{"compound": "orthorhombic TiNaRbS₃", "space_group": "Cmcm", "method": "r2SCAN+rVV10", "rubidium electric field gradient (Vzz) [×10²¹ V/m²]": 4.50, "asymmetry parameter η of the Rb EFG tensor": 0.59, "absolute value of the nuclear quadrupole coupling constant of rubidium [MHz]": 14.5, "max. NQR freq. (Rb) [MHz]": 7.67, "sodium electric field gradient (Vzz) [×10²¹ V/m²]": 0.37, "asymmetry parameter η of the Na EFG tensor": 0.83}
{"compound": "monoclinic MnCaP₄O₁₂", "space_group": "C2/c", "method": "r2SCAN+U shifted to the HSE06 gap", "principal refractive index at 589 nm (45° from a)": 1.58, "index of refraction along b at a wavelength of 589 nm": 1.59, "refractive index at 589 nm at 15° to the c axis": 1.60}
{"compound": "Y2Ir5GaB2", "space_group": "P4/mbm", "method": "r²SCAN", "interband part of Im ε(ω) at a photon energy of 0.5 eV": 41, "interband part of Im ε(ω) at a photon energy of 0.75 eV": 22, "interband part of Im ε(ω) at a photon energy of 1 eV": 21, "interband part of Im ε(ω) at a photon energy of 1.25 eV": 22, "interband part of Im ε(ω) at a photon energy of 1.5 eV": 21, "interband part of Im ε(ω) at a photon energy of 2 eV": 22}
{"compound": "trigonal Fr₃Sb₂Cl₉", "space_group": "P3̄m1", "method": "r2SCAN+rVV10", "n-type DOS effective mass [m0]": 2.7, "effective DOS Nc (T = 300 K) [per cm³]": 1.1e+20, "energy separation between the two lowest conduction bands [eV]": 0.00, "hole effective mass [m0]": 0.92, "valence-band density-of-states effective mass [m0]": 1.0, "effective density of states in the valence band at 300 K [per cm³]": 2.6e+19}
{"compound": "Heusler SnMnPd₂", "method": "r²SCAN", "intensity reflection coefficient at 450 nm [%]": 33, "intensity reflection coefficient at 550 nm [%]": 36, "intensity reflection coefficient at 633 nm [%]": 52, "intensity reflection coefficient at 650 nm [%]": 55}
{"compound": "monoclinic PaInTl₂Te₄", "space_group": "P2/m", "method": "r2SCAN+rVV10", "density of states at the Fermi level with spin-orbit coupling [per eV per atom]": 0.37}
{"compound": "monoclinic iron(III) niobate", "space_group": "P2/c", "method": "r2SCAN+U", "C11 [GPa]": 301, "C12 [GPa]": 162, "C13 [GPa]": 166, "C22 [GPa]": 287, "C23 [GPa]": 126, "C33 [GPa]": 337}
{"compound": "monoclinic Cr₅V₅Ge₆", "space_group": "Cm", "method": "r²SCAN", "magnetization M [μ_B/atom]": 0.0}
{"compound": "MgGa2Se4", "space_group": "R-3m", "method": "HSE", "calculated smallest valence-to-conduction band separation at the same k-point [eV]": 1.26, "calculated band gap with SOC [eV]": 1.12, "calculated smallest direct gap including spin–orbit coupling (SOC) [eV]": 1.12, "experimental value": "band gap = 2.2 eV (290 K, optical absorption)"}
{"compound": "cubic Co₇Hf₄Si₆", "space_group": "Im3̄m", "method": "r²SCAN", "remark": "metallic, and in good metals electrons carry most of the heat", "ratio of bulk modulus to shear modulus": 1.53, "speed of sound (longitudinal) [km s⁻¹]": 6.24, "transverse elastic wave velocity vt [km s⁻¹]": 3.69, "mean sound velocity vm [km s⁻¹]": 4.09, "characteristic Debye temperature Θ [K]": 516, "amorphous limit of the lattice thermal conductivity [W m-1 K-1]": 1.4}
{"compound": "orthorhombic BiPd₂Ba₂", "space_group": "Immm", "method": "r2SCAN+rVV10", "intensity reflection coefficient at 450 nm [%]": 40, "intensity reflection coefficient at 550 nm [%]": 41, "intensity reflection coefficient at 633 nm [%]": 43, "intensity reflection coefficient at 650 nm [%]": 42}
{"compound": "tetragonal barium pernitride", "space_group": "I4/mmm", "method": "r²SCAN", "smallest nitrogen–nitrogen separation d_min [Å]": 1.24, "minimum barium–nitrogen bond distance d_min [Å]": 2.70}